At the r²SCAN level, the rutile germania(100) surface (8.9 Å thick film) shows an ionization potential of 8.84 eV.

At the r²SCAN level, the tetragonal CaHfO<sub>2</sub>Te(100) surface [I4mm, no. 107] (7.6 Å thick film) shows an ionization potential of 3.10 eV.

At the PBE+D3 level, a sheet of InGaSSe [P3m1] (1 layer) (remark: doubtful) shows an ionization potential of 5.96 eV.

At the PBEsol level, the monoclinic SiGeO<sub>4</sub>(100) surface [P2<sub>1</sub>, no. 4] (8.8 Å thick film) shows an ionization potential of 7.07 eV.

According to PBEsol, a (10-10)-cut slab of Sc<sub>2</sub>AlN<sub>3</sub> (~8 Å slab cut parallel to {211} of the cubic parent structure, with Lu occupying the outermost Sc sites) has an ionization potential of 3.31 eV.

At the r²SCAN level, a sheet of Zr2PtSe2S4 shows an ionization potential of 6.37 eV.

According to optB86b-vdW, the (010) surface of Cd3S2Se [Imm2] (18.8 Å film) has an ionization potential of 5.90 eV.

According to HSE06@PBE, an isolated sheet of rhombohedral Sb<sub>2</sub>Se<sub>2</sub>Te [R3m, no. 160] (thickness of 3 layers) (remark: doubtful) has an ionization potential of 4.36 eV.

At the LDA level, the ilmenite-type magnesium titanate(0001) surface (9.2 Å thick film) shows an ionization potential of 6.04 eV.

According to AM05, the tetragonal KInTe<sub>2</sub>(101) surface [I4/mcm, no. 140] (5.7 Å thick film) has an ionization potential of 4.30 eV.

According to r²SCAN, the orthorhombic In<sub>2</sub>GaNAs<sub>2</sub>(100) surface [Imm2, no. 44] (3.9 Å thick film) has an ionization potential of 5.54 eV.

According to HSE06@PBE, an isolated sheet of rhombohedral Ga<sub>2</sub>TeSe [R3m, no. 160] (thickness of 2 layers) (remark: doubtful) has an ionization potential of 5.18 eV.

At the PBEsol level, the scheelite-type calcium molybdate(001) surface [I4<sub>1</sub>/a, no. 88] (5.8 Å thick film) shows an ionization potential of 7.47 eV.

According to PBE+D3(BJ), a sheet of BiSbSe2Te [R3m] (1 layer) has an ionization potential of 5.56 eV.

At the HSE06@PBE level, the chalcopyrite BeSiAs<sub>2</sub>(110) surface (15.1 Å thick film) shows an ionization potential of 5.51 eV.

At the WC level, the CuPt-ordered In<sub>2</sub>SbAs(11-20) surface [R3m, no. 160] (8.9 Å thick film) shows an ionization potential of 4.67 eV.

According to HSE06@PBE, the WZ gallium arsenide(10-10) surface (7.0 Å thick film) has an ionization potential of 5.35 eV. In experiments on GaAs (F-43m), the ionisation energy is 5.47 eV (vacuum-cleaved surface).

At the PBE level, an isolated sheet of hexagonal BN (boron nitride) [P-6m2, no. 187] (thickness of 2 layers) (remark: doubtful) shows an ionization potential of 5.86 eV.

At the PBE level, the (11-20) facet of trigonal LuScO<sub>3</sub> (lutetium scandate) [P3m1, no. 156] (5.1 Å thick film) shows an ionization potential of 4.02 eV.

According to r²SCAN, the rhombohedral GeSnSSe(11-20) surface [R3m, no. 160] (4.0 Å thick film) has an ionization potential of 5.04 eV.

According to r²SCAN, the (11-20) surface of rhombohedral BiAlO3 [R3c] (8.0 Å film) has an ionization potential of 5.87 eV.

According to r2SCAN+D3(BJ)-ATM, the trigonal ScInN<sub>2</sub>(11-20) surface [P3m1, no. 156] (8.9 Å thick film) has an ionization potential of 4.71 eV.

According to PBE, the (0001) surface of SnO2 [P3121] (8.5 Å film) has an ionization potential of 7.52 eV. In the lab, SnO2 (P42/mnm) shows an ionisation energy of 8.6 eV.

At the PBEsol level, the (11-20) surface of wurtzite AlP [P63mc] (11.6 Å film) shows an ionization potential of 5.78 eV.

According to PBEsol, the (100) surface of Cs2LiVS4 [Fddd] (5.8 Å film) has an ionization potential of 3.66 eV.

According to PBEsol, Cr substituting for W in a sheet of WSSe (8.33% Cr) (remark: doubtful) has an ionization potential of 5.12 eV.

According to r²SCAN, an isolated sheet of orthorhombic Ge<sub>2</sub>SSe [Pmc2<sub>1</sub>, no. 26] (layer number N = 1) has an ionization potential of 4.80 eV. Experiment gives Ge2SSe (alloy, Pnma) an ionisation energy of 5.6 eV (XPS).

At the rSCAN level, the (010) facet of monoclinic Li<sub>2</sub>HfO<sub>3</sub> (lithium hafnate) [C2/c, no. 15] (4.5 Å thick film) shows an ionization potential of 5.07 eV.

At the rev-vdW-DF2 level, a sheet of InGaSe2 [P3m1] (2 layers) (remark: doubtful) shows an ionization potential of 5.93 eV.

At the HSE06@PBE level, a (010)-cut slab of ZrSiN<sub>2</sub>F<sub>2</sub> (ca. 7 Å thick, in the ordered crystal's own setting, outermost F sites occupied by H) shows an ionization potential of 6.39 eV.

At the vdW-DF-cx level, an isolated sheet of rhombohedral PbBrI [R3m, no. 160] (thickness of 3 layers) (remark: doubtful) shows an ionization potential of 6.88 eV.

According to HSE06+D3(BJ), the (11-20) surface of GdInN2 [R-3m] (3.5 Å film) has an ionization potential of 4.00 eV.